Measurements on unstrained Cu2MnSnS4 (I-42m) find a saturation moment per atom of 0.5875 μB (in a saturating field, 1.4 K, vibrating-sample magnetometry). When stannite Cu$_{2}$MnSnS$_{4}$ (+0.75% (001) biaxial strain) is calculated with HSEsol, the net moment is 0.6 μB per atom.
Experimentally, MnFeCoAl (F-43m) has a saturation moment per atom of 0.775 μB (5 K, SQUID magnetometry). When MnFeCoAl [F$\bar{4}$3m, No. 216] is calculated with DFT (PBEsol), the net moment is 0.8 μB per atom.
We ran DFT (PBEsol) on CoAu$_{3}$AgCd$_{3}$ [P4mm, No. 99] (ε_[001] = -2.4%, uniaxial) and found that its net moment is 0.2 μB per atom.
We ran r2SCAN meta-GGA on Ru4GeSi [P-6m2] and found that its net moment is 0.4 μB per atom.
We ran DFT (PBEsol) on a sheet of ScFeCl$_{6}$ (biaxial strain ε$_{∥}$ = +2%) and found that its net moment is 0.6 μB per atom.
When Ba2TiRuO6 [Fm-3m] (started as I4/m) is calculated with r2SCAN meta-GGA (remark: doubtful), the net moment is 0.2 μB per atom.
When MoReS$_{4}$ [P$\bar{6}$m2, No. 187] (under an applied pressure of 1 GPa) is calculated with rev-vdW-DF2, the net moment is 0.0 μB per atom.
We ran DFT (PBE) on WVN2 [P4/mmm] (on the lattice of NbVN2) and found that its net moment is 0.2 μB per atom.